Computed values

[DFT (PBE)] BaMnSb2 [No. 139] (remark: not the ground state): lattice constant a = 4.488 Å, lattice parameter c = 24.55 Å, calculated density = 5.854 g/cm^3, mean distance to the closest neighbouring atom = 3.065 Å, minimum first-shell distance around Sb = 2.740 Å, longest Sb bond length in the first coordination shell = 3.174 Å; vs observed: a = 4.53, c = 24.34 Å (D023)
[DFT (PBE)] rock-salt hafnium(III) nitride [No. 225], at 5 GPa: lattice constant a = 4.516 Å, calculated density = 13.88 g/cm^3, mean distance to the closest neighbouring atom = 2.258 Å, minimum first-shell distance around Hf = 2.258 Å, longest Hf bond length in the first coordination shell = 2.258 Å, relative volume change = -1.794 %; vs observed: HfN (Fm-3m) at ambient pressure: a = 4.52 Å (experimental value quoted from Structure Reports), density = 13.8 g/cm³
[rev-vdW-DF2] Pb4SSe3 [No. 6], at 6 GPa: lattice constant a = 4.085 Å, b = 4.344 Å, lattice parameter c = 11.26 Å, calculated density = 9.121 g/cm^3, mean distance to the closest neighbouring atom = 2.775 Å
[r2SCAN+D3(BJ)] InSbTe3 [No. 12]: lattice constant a = 20.54 Å, b = 4.248 Å, lattice parameter c = 7.358 Å, calculated density = 6.457 g/cm^3, mean distance to the closest neighbouring atom = 2.967 Å, interaxial angle β in the conventional cell = 97.07 °
[DFT (PBE)] Ga2TeSe [No. 69]: lattice constant a = 6.567 Å, b = 11.33 Å, lattice parameter c = 11.44 Å, calculated density = 5.402 g/cm^3, mean distance to the closest neighbouring atom = 2.725 Å
[DFT-LDA] Mn6IrNiN2 [P4/mmm]: lattice constant a = 3.658 Å, lattice parameter c = 7.307 Å, calculated density = 10.34 g/cm^3, mean distance to the closest neighbouring atom = 1.973 Å
[rev-vdW-DF2] WTaSe2Te2 [No. 187], uniaxial [1-100] strain of +0.8%: lattice constant a = 3.512 Å, lattice parameter c = 13.47 Å, calculated density = 9.019 g/cm^3, mean distance to the closest neighbouring atom = 2.675 Å, minimum first-shell distance around Se = 2.614 Å, longest Se bond length in the first coordination shell = 2.621 Å
[r2SCAN meta-GGA] WMoAl10 [P312]: lattice constant a = 4.865 Å, lattice parameter c = 8.830 Å, calculated density = 5.042 g/cm^3, mean distance to the closest neighbouring atom = 2.735 Å, minimum first-shell distance around Al = 2.731 Å, longest Al bond length in the first coordination shell = 2.842 Å
[r2SCAN meta-GGA] K2NaAsCl6 [No. 225]: lattice constant a = 10.29 Å, calculated density = 2.368 g/cm^3, mean distance to the closest neighbouring atom = 2.730 Å, minimum first-shell distance around As = 2.479 Å, longest As bond length in the first coordination shell = 2.479 Å
[DFT (PBE)] KLiTa2O6 [R3], +1.2% biaxial strain in the (0001) plane: lattice constant a = 5.701 Å, lattice parameter c = 13.96 Å, calculated density = 6.385 g/cm^3, mean distance to the closest neighbouring atom = 2.029 Å, minimum first-shell distance around K = 2.758 Å, longest K bond length in the first coordination shell = 2.945 Å
[DFT (PBE)] Sc2InGaO6 [R3], +1.5% biaxial strain in the (0001) plane: lattice constant a = 5.413 Å, lattice parameter c = 14.13 Å, calculated density = 5.146 g/cm^3, mean distance to the closest neighbouring atom = 2.054 Å, minimum first-shell distance around Sc = 2.079 Å, longest Sc bond length in the first coordination shell = 2.217 Å
[DFT (PBE)] GeSiO4 [Cmmm], +2% uniaxial strain along [010]: lattice constant a = 6.143 Å, b = 6.326 Å, lattice parameter c = 2.786 Å, calculated density = 5.053 g/cm^3, mean distance to the closest neighbouring atom = 1.827 Å, minimum first-shell distance around Si = 1.811 Å
[DFT-LDA] Pb2SSe [P4/mmm], +1.2% biaxial strain in the (110) plane: lattice constant a = 4.224 Å, lattice parameter c = 6.011 Å, calculated density = 8.135 g/cm^3, mean distance to the closest neighbouring atom = 2.966 Å, minimum first-shell distance around Se = 2.966 Å, longest Se bond length in the first coordination shell = 3.008 Å
[PBE+U] Li14MnFeO9 [No. 1]: lattice constant a = 5.847 Å, b = 5.857 Å, lattice parameter c = 8.074 Å
[DFT (PBEsol)] CdHgZnTe3 [No. 156]: lattice constant a = 4.483 Å, lattice parameter c = 11.03 Å, calculated density = 6.586 g/cm^3, mean distance to the closest neighbouring atom = 2.718 Å
[DFT (PBE)] HfTiZr2O8 [No. 121], ε_biax = +0.75% in the (110) plane: lattice constant a = 5.057 Å, lattice parameter c = 10.59 Å, calculated density = 6.585 g/cm^3, mean distance to the closest neighbouring atom = 1.987 Å, minimum first-shell distance around O = 1.854 Å, longest O bond length in the first coordination shell = 2.239 Å